Computed values

revM06 run on ordered CdSe0.5S0.5 [P-4m2] finished: theoretical band gap = 3.04 eV
HSE06 hybrid DFT run on MoPt2-type VNi2, -0.8% (001) biaxial strain finished: theoretical band gap = 0.00 eV
DFT-LDA run on LiO [Immm] finished: theoretical band gap = 1.64 eV; vs expt.: LiO (P63/mmc): optical gap 3.0 eV (powder, 295 K, UV/Vis diffuse reflectance)
WC run on Al2S2Te [I41md] finished: theoretical band gap = 2.49 eV
GAM run on Ta2CrCo [Fm-3m], on the lattice of Ta2CrRu finished: theoretical band gap = 0.00 eV
CAM-B3LYP run on Al3NPAs [P3m1] finished: theoretical band gap = 3.06 eV
r2SCAN-L run on super-Cmcm InSb, +1.2% strain applied along the [001] axis finished: theoretical band gap = 0.00 eV; vs expt.: unstrained InSb (zincblende, F-43m): band gap 0.18 eV (298 K)
DFT (PBEsol) run on Nb4CuAl [I422] finished: theoretical band gap = 0.00 eV
HSE12 run on monoclinic As2Se3, +2.25% (010) biaxial strain finished: theoretical band gap = 2.38 eV; vs expt.: unstrained As2Se3 (P21/c): band gap 1.8 eV
DD-RSH-CAM run on CsLiCdO2 [P3m1] finished: theoretical band gap = 3.70 eV
GW (G0W0 from r2SCAN) run on NaMoTl2F6 [Fm-3m], +2% (111) biaxial strain finished: theoretical band gap = 3.47 eV
optB86b-vdW run on InGa2BAs4 [R3m], -2.4% (0001) biaxial strain finished: theoretical band gap = 0.00 eV
HISS run on TaHfCN [R3m] finished: theoretical band gap = 0.00 eV
HSE06 hybrid DFT run on GaInNAs [Pmn21], -2% (001) biaxial strain finished: theoretical band gap = 0.00 eV
WC run on Cs2CdCl2Br2 [I4/mmm] finished: theoretical band gap = 2.88 eV
HSE06 hybrid DFT run on Ti3FeRh2 [P4/mmm] finished: theoretical band gap = 0.00 eV
HSE06 hybrid DFT run on GaAl3BP5 [R3m], +2% (0001) biaxial strain finished: theoretical band gap = 1.52 eV
evGW0@r2SCAN run on Sn3PtS7Te [R3m] finished: theoretical band gap = 1.19 eV
HSE06 hybrid DFT run on BaPbHf2O6 [Imm2] finished: theoretical band gap = 4.86 eV
rev-vdW-DF2 run on Cu2ZrS3 [C2/m] finished: theoretical band gap = 0.67 eV
HSE06 hybrid DFT run on K4SiGeP4 [I222], +2% [001] uniaxial strain, lateral dimensions fixed finished: theoretical band gap = 1.85 eV
evGW0@PBEsol run on CdAl2Te4 [P-42m] finished: theoretical band gap = 2.38 eV
rev-vdW-DF2 run on BaMg [Imma] finished: theoretical band gap = 0.00 eV
DFT-LDA run on ordered Ga0.2Al0.8N [I4/m], +1.5% [001] uniaxial strain, lateral dimensions fixed finished: theoretical band gap = 3.07 eV
LC-ωPBE+SOC run on Sn4SSe3 [R-3m], -3.6% uniaxial strain along [1-100], other dimensions held (remark: doubtful: the cells may be in different spin or electronic states, so their differences needn't come from the stated change) finished: theoretical band gap = 0.70 eV; vs expt.: unstrained Sn4SSe3 (alloy, Pnma): band gap 0.94 eV (300 K)
HSE06 hybrid DFT run on MgH2CdO2Cl2 [P3m1] finished: theoretical band gap = 4.54 eV
HSE06 hybrid DFT run on Al4BP5 [R3m] finished: theoretical band gap = 1.88 eV
rVV10 run on Bi2Sb2SSeTe4 [Cm], +2% uniaxial strain along [001] finished: theoretical band gap = 0.18 eV
DFT-LDA run on Hg2SnPbP4 [I-4] finished: theoretical band gap = 0.00 eV
WC run on SrNiZnGa [R3m] finished: theoretical band gap = 0.00 eV
HSE06 hybrid DFT run on CaPtSiGe2 [I4mm], -1.2% (110) biaxial strain finished: theoretical band gap = 0.00 eV
OFR2 run on SrRhGa [P4/nmm] finished: theoretical band gap = 0.00 eV